Simulation summary

Ti2Zr4B3C (C2) | PET-OMAD-S (machine-learned potential) | volume 15.1 Å³ per atom
wurtzite BP (P63mc), +1.5% biaxial strain in the (10-10) plane | TM | volume 11.8 Å³ per atom; vs lab value: unstrained BP (F-43m): volume = 11.68 Å³/atom (diffraction)
orthorhombic ordered Mg0.75Zn0.25O (Pmm2), at 12 GPa | rigid-ion Morse (force field) | volume 10.4 Å³ per atom
orthorhombic Cu1 Ge1 Ti1 Zn1 (Pmmm) | HSE06 | volume 14.3 Å³ per atom
monoclinic germylsodium (NaGeH3) (P21/m) | PBEsol (remark: doubtful: it relaxed to a cell whose proportions differ from the given one's by over 8%) | volume 13.2 Å³ per atom
rhombohedral ordered Sc0.5In0.25Ga0.25N (R-3m) | MS1 | volume 11.3 Å³ per atom
Ge11Sn5 (P3m1) | PBEsol | volume 26.4 Å³ per atom
monoclinic ordered CuGaTe1.5S0.5 (C2) | HSE12s | volume 25.3 Å³ per atom
orthorhombic lutetium orthovanadate (LuVO4) (Cmcm) | r2SCAN | volume 14.3 Å³ per atom; vs lab value: LuVO4 (I41/amd): volume = 12.80 Å³/atom (298 K, diffraction)
Tl3NbO4 (Imm2) | MACE-MPA-0 (machine-learned potential) | volume 24.1 Å³ per atom
K2NiF4-type dicalcium silicate | PET-OMat-S (machine-learned potential) | volume 10.9 Å³ per atom; vs lab value: Ca2SiO4 (P21/c): volume = 12.32 Å³/atom (diffraction)
CoAu (P4/nmm) | PBEsol | volume 13.8 Å³ per atom
O1-nickel dioxide | LDA (remark: doubtful: it relaxed to a cell whose proportions differ from the given one's by over 8%) | volume 9.2 Å³ per atom
orthorhombic Al4 Cu2 Rh1 (Cmmm) | PBEsol | volume 14.2 Å³ per atom
rhombohedral In1 O2 Sb1 (R-3m) | PBEsol | volume 15.9 Å³ per atom
rhombohedral Ag1 Li1 S6 Ta2 (R3) | LDA | volume 18.4 Å³ per atom
rhombohedral Pd3 Sc2 Sn2 (R3m) | LDA | volume 18.3 Å³ per atom
cubic Cu1 Ga1 La1 Sr1 (F-43m) | MS-B86bl | volume 26.7 Å³ per atom
rhombohedral Au1 Ga1 S2 (R-3m) | r2SCAN | volume 20.2 Å³ per atom
tetragonal Ag2 Cd1 Te4 V1 (I-42m) | HSE06 | volume 32.3 Å³ per atom
tetragonal ordered MgInBr2.5Cl0.5 (I4/mmm) | GAM | volume 30.9 Å³ per atom
hexagonal Rb1 Te4 Tl1 Y2 (P-6m2) | PBEsol | volume 34.5 Å³ per atom
orthorhombic Al3 Co1 Ru2 (Cmmm) | HSE06 | volume 12.6 Å³ per atom
Al2BP3 (P3m1), at 4.5 GPa | PBEsol | volume 16.8 Å³ per atom
cubic Ag1 Mg1 Pt1 Sc1 (F-43m) | PET-OMAD-S (machine-learned potential) | volume 17.2 Å³ per atom
orthorhombic Al1 Ga1 N3 Sc1 (Imm2), at 5 GPa | PET-OMAD-S (machine-learned potential) | volume 9.5 Å³ per atom
rhombohedral Se1 Sn3 Te2 (R32) | PBEsol | volume 29.1 Å³ per atom
tetragonal ordered Sr0.5Ca0.5O (I41/amd), -1.5% uniaxial strain along [110] | PBEsol | volume 15.1 Å³ per atom
alpha-tin telluride | MS0 | volume 31.5 Å³ per atom; vs lab value: SnTe (Fm-3m): volume = 31.55 Å³/atom (diffraction)
orthorhombic Si2 Ti1 V1 (Pmc21) | r2SCAN | volume 13.8 Å³ per atom
MgZn2Se2Te (P3m1) | PBEsol | volume 25.5 Å³ per atom
hexagonal Al3 Ru5 (P-6m2) | r2SCAN | volume 14.0 Å³ per atom